Compound  Space group  System  Method  Volume [Å³/atom]  expt.
Ar  R-3m, rhombohedral  external pressure of 2 GPa  rVV10  28  -
CdSnN2  I41/amd  -  r2SCAN meta-GGA  13  -
Cd$_5$Sr  F-43m, cubic  -  r2SCAN meta-GGA  25  -
In4N3P  Pm  -  r2SCAN meta-GGA  18  -
CH4N2S  P21/c  -  rVV10  12  volume = 11.88 Å³/atom (diffraction)
Fe$_3$MnB$_4$  Pmm2, orthorhombic  -  PET-OMat-S (machine-learned potential)  8  -
wurtzite AlN  -  -  PBEsol+D3(BJ)  10  volume = 10.43 Å³/atom (diffraction)
MgHg$_3$CdTe$_5$  R3m, rhombohedral  external pressure of 6 GPa  HSE06 hybrid DFT  31  -
Ga2TaSbO8  Cmmm  at 6 GPa  HSE06 hybrid DFT  11  -
SnCs$_2$ClBr$_5$  I4mm, tetragonal  -  vdW-DF-cx  34  -
Al$_2$Mn$_3$PdZr$_2$  P3m1, trigonal  ε$_{biax}$ = +0.8% in the (10-10) plane  SevenNet-0 (machine-learned potential)  16  -
Bi$_2$Sr$_4$O  I4mm, tetragonal  -  DFT (PBEsol)  31  -